compound & space group & system & functional & atomic volume [Å^3/atom] & observed \\
\hline
CsRbSbTlCl6 & F-43m, No. 216 & - & GGA-PBEsol & 34.5 & - \\
SmS & Fm-3m & - & GGA-PBEsol & 23.0 & volume 23.15 Å³/atom (diffraction) \\
MnVOF5 & P31 & - & PBE+U & 14.8 & - \\
CsGaOSe & Pmm2 & at 2 GPa & GGA-PBEsol & 23.9 & - \\
cubic HfO2 & Fm-3m & - & r2SCAN meta-GGA & 10.6 & volume 11.15 Å³/atom (diffraction) \\
VNbO4 & Cmmm, No. 65 & - & GGA-PBEsol & 10.8 & - \\
MoZr2N3 & P-3m1 & - & PET-OMat-S (machine-learned potential) & 11.4 & - \\
ordered SnS0.5Se0.5 & Pmm2, No. 25 & +2% (001) biaxial strain & PBE+rVV10L & 26.7 & - \\
Ca3Cu2O4Cl2 & I4/mmm & +2.4% uniaxial strain along [001] & r2SCAN meta-GGA & 14.7 & - \\
Ga7InP8 & P3m1 & - & GGA-PBEsol & 20.7 & - \\
HfGeZr2O8 & P1, No. 1 & under uniaxial strain of -0.75% in the [100] direction & PET-MAD-S 1.6 (machine-learned potential) & 11.2 & - \\
CuRh2O4 & Fd-3m & +1.5% uniaxial strain along [110] & PET-OMat-S (machine-learned potential) & 11.3 & unstrained CuRh2O4 (I41/amd): volume 10.76 Å³/atom (295 K, diffraction) \\
Pb2NbTiO6 & P4/mmm & +1.2% biaxial strain in the (110) plane & DFT-LDA & 12.5 & - \\
ordered Sn0.25Si1.25Ge0.5C & P3m1, No. 156 & +3% (10-10) biaxial strain & PET-MAD-S 1.6 (machine-learned potential) & 14.9 & - \\
AlB3N4 & P-43m, No. 215 & - & GGA-PBE & 7.1 & - \\
beta-InSe & - & under an applied pressure of 0.5 GPa & MACE-MPA-0+D3(BJ) (machine-learned potential) & 29.9 & - \\